Calculated properties

We ran DFT-LDA on a zinc-for-indium substitution in InNTi2 MAX phase (1 in 8) and found that its average DOS within approximately ±0.4 eV of the Fermi level is 0.497 states/eV per atom.

When an arsenic-for-sulfur substitution (site 1 of 5) in a sheet of Hf2S10Zr3 (5% As) is calculated with r²SCAN, the work function is 6.32 eV.

When AlCu3In2O6 in C2/m, No. 12 is calculated with GGA-PBE, the lowest zone-center optical phonon frequency (negative if imaginary) is 60.67 1/cm.

When the (10-10) facet of Ni2Pd in P-3m1, No. 164 (6.9 Å film) is calculated with GGA-PBE, the work function is 4.84 eV.

We ran EAM (force field) on Cu3Ni2 in C2/m, No. 12 and found that its lowest zone-center optical phonon frequency (negative if imaginary) is 157.7 1/cm.

We ran r²SCAN+D3(BJ) on a neutral molybdenum-site vacancy (site 3 of 3) in Mo3S4Se4W in P3m1, No. 156 (36-atom cell) (remark: doubtful) and found that its total spin moment per cell is 0.258 μB and its largest local magnetic moment (spin contribution) is 0.123 μB.

We ran PBE+D3(BJ) on a neutral vanadium-site vacancy in MoS2Te2V in P3m1, No. 156 (24-atom cell) and found that its mean outward NN displacement Δr around the defect is -0.047 Å and its greatest distance moved by any host atom is 0.153 Å.

When the (001) surface of CaZnF4 in I41/a (5.6 Å film) is calculated with PET-MAD-S 1.6 (machine-learned potential), the surface energy γ is 0.61 J/m^2.

When a two-dimensional crystal of HfS4Zr in P2/m, No. 10 (2 layers) is calculated with r²SCAN, the conduction band minimum below the vacuum level is 5.32 eV.

When a thin (001)-oriented layer of Cu4Ni (about 11 Å thick ({311} on the underlying cubic axes), with Ag for the outermost Cu) is calculated with BLYP, the average DOS within approximately ±0.2 eV of the Fermi level is 0.464 states/eV per atom.

We ran r²SCAN on a scandium-for-lanthanum substitution (site 2 of 2) in Al11La3 in C2/m, No. 12 (1 in 6) and found that its average DOS within approximately ±0.4 eV of the Fermi level is 0.337 states/eV per atom.

When the (100) facet of Ga3Zr in I4/mmm, No. 139 (7.8 Å film) is calculated with GGA-PBE, the surface energy γ is 1.47 J/m^2.

When O4TaTi in Pmma, No. 51 is calculated with PET-OMat-S (machine-learned potential) (remark: doubtful: it relaxed to a cell whose proportions differ from the given one's by over 8%), the Hill-averaged shear modulus GH is 23.60 GPa, the isotropic Young's modulus in the Voigt–Reuss–Hill (VRH) scheme is 65.34 GPa and the frequency of the highest optical mode at Γ in the computed cell is 816.0 1/cm.

When an oxygen-for-nitrogen substitution (next to 3 In and 3 Sc) in InN4Sc3 in R-3m, No. 166 (1 in 16) is calculated with GGA-PBEsol, the ΔE_sub is -2.87 eV.

When a neutral Pd-on-Se antisite in LaPd3Se4 in Pm-3n (32-atom cell) is calculated with GGA-PBE, the mean outward NN displacement Δr around the defect is 0.098 Å and the greatest distance moved by any host atom is 0.104 Å.

We ran optB88-vdW on a two-dimensional crystal of 1T-titanium(IV) selenide in P-3m1, No. 164 (2 layers) and found that its work function is 5.66 eV.

When bismuth(V) fluoride in I4/m, No. 87 is calculated with PBE+D3(BJ), the unit-cell parameter c is 4.345 Å. In the lab, it shows a = 6.581, c = 4.229 Å (diffraction).

When the (001) surface of monoclinic ZrO2 in P21/c (10.6 Å film) is calculated with rSCAN, the ionization energy is 7.51 eV.

We ran MACE-MPA-0 (machine-learned potential) on a copper-for-lithium substitution in As2Fe2LiZn in P4mm, No. 99 (1 in 4) and found that its ΔE_sub is 1.02 eV.

When the (10-10) surface of w-BN in P63mc (11.1 Å film) is calculated with GGA-PBEsol (remark: doubtful: it includes the strain energy of another functional's geometry), the surface energy γ is 2.25 J/m^2.

When Be10HfZr in P6/mmm, No. 191 is calculated with GGA-PBE, the aggregate shear-wave velocity VS is 4.931 km s⁻¹ and the Debye temperature from elastic wave velocities is 741.8 K.

We ran HSE on Sc3InAlN5 in Imm2 and found that its calculated energy gap is 1.96 eV.

When the (11-20) facet of BrCd2ClH2O2 in P3m1, No. 156 (9.2 Å film) is calculated with PBE+D3 (remark: doubtful: it includes the strain energy of another functional's geometry), the surface energy γ is 0.61 J/m^2.

When B3 zinc(II) oxide is calculated with GGA-PBEsol, the unit-cell parameter a is 4.559 Å. In experiments on it, a = 4.47 Å (zinc-blende).

We ran GGA-PBE on a neutral phosphorus-site vacancy (next to 4 Nb and 2 Ta) in NbP2Ta in Imm2, No. 44 (36-atom cell, from the pure elements) (remark: doubtful) and found that its formation energy is 4.09 eV.

We ran r²SCAN on the (101) facet of NiZr2 in I4/mcm, No. 140 (8.0 Å film) and found that its surface energy γ is 1.86 J/m^2.

When a two-dimensional crystal of HfSSe in P2_1/m, No. 11 (2 layers) is calculated with PBE+D3(BJ), the hole effective mass mh* harmonically averaged over directions is 0.210 m_e.

We ran PBEsol+D3(BJ) on the (11-20) facet of CuPt-ordered AlInP2 (8.1 Å film) and found that its conduction band minimum below the vacuum level is 4.11 eV.

When a nitrogen-for-oxygen substitution (site 7 of 8) in MoO10WZr2 in Cm, No. 8 (5% N) is calculated with GGA-PBE, the total spin moment per cell is 1 μB and the largest local magnetic moment (spin contribution) is 0.687 μB.

We ran RPBE on Sb substituting for Nb in TaNb2N3 in P-6m2 (1 in 8) (remark: doubtful: it includes the strain energy of another functional's geometry) and found that its ΔE_sub is 5.97 eV.

We ran PET-OMat-S (machine-learned potential) on a neutral Zr vacancy in HfZrO4 in P-4m2 (24-atom cell, from the pure elements) and found that its formation energy is 16.12 eV.

We ran r²SCAN on a neutral Co-on-Si antisite in fluorite-type CoSi2 in Fm-3m (24-atom cell, Co-rich) (remark: doubtful) and found that its formation energy is 0.48 eV.